First-principles data

Crystal & Space group & System & Method & Remark & Bulk modulus B0 [GPa] & experiment \\
\hline
fcc Pb & - & - & r2SCAN, Reuss's bound at 300 K & - & 39 & bulk modulus = 44 GPa (approximate value) \\
diamond (C) & - & - & r2SCAN, Reuss's bound at 300 K & - & 436 & bulk modulus = 442 GPa (diamond, ultrasonic measurement) \\
D024 TiNi₃ & - & - & r2SCANh & - & 221 & - \\
siderite (FeCO₃) & R-3c & - & B3LYP, Reuss's bound, as under hydrostatic pressure & - & 107 & bulk modulus = 117 GPa \\
orthorhombic NiSi & Pnma & - & r²SCAN & - & 183 & bulk modulus = 165 GPa (powder, 300 K, synchrotron X-ray diffraction in a diamond anvil cell) \\
chalcopyrite CuGaSe₂ & I-42d & - & HSE06+D3 & - & 75 & bulk modulus = 71 GPa (chalcopyrite) \\
rock-salt SrSe & Fm-3m & - & BLYP & - & 38 & bulk modulus = 45 GPa (powder, high-pressure X-ray diffraction) \\
B1 CaTe & - & - & OFR2 & - & 42 & bulk modulus = 42 GPa (NaCl type, mean cation polyhedral modulus, equals crystal's by symmetry) \\
rock-salt RbCl & Fm-3m & - & BEEF-vdW & - & 14 & bulk modulus = 16.3 GPa (rock salt, 298 K, adiabatic, from single-crystal elastic constants, ultrasonic pulse) \\
cohenite (Fe₃C) & - & - & revPBE+D3 & - & 226 & bulk modulus = 174 GPa (cementite, 300 K, compression to 30 GPa, powder X-ray diffraction) \\
cubic InAs & F-43m & cell and ions relaxed in r2SCAN+rVV10 & AFQMC, under hydrostatic pressure & in a supercell of 8 atoms, carried to the infinite crystal by the RPA & 66 & bulk modulus = 61 GPa \\
rutile MnF2 & P42/mnm & - & revPBE & - & 74 & bulk modulus = 88.3 GPa (ultrasonics) \\
spherocobaltite (CoCO₃) & - & - & r2SCANh & - & 138 & bulk modulus = 125 GPa \\
trippkeite (CuAs₂O₄) & - & - & HSE06+D3, on the crystal relaxed again in that, Reuss's bound, as under hydrostatic pressure & relaxed again to a volume 8% smaller than its ground state's & 37 & - \\
C54 TiSi₂ & - & - & r2SCAN+D3 & - & 157 & bulk modulus = 148.9 GPa (single crystal, Hill average of Nakamura's measured elastic constants) \\
2H-MoSe2 & P63/mmc & - & vdW-DF-cx & - & 52 & bulk modulus = 45.7 GPa \\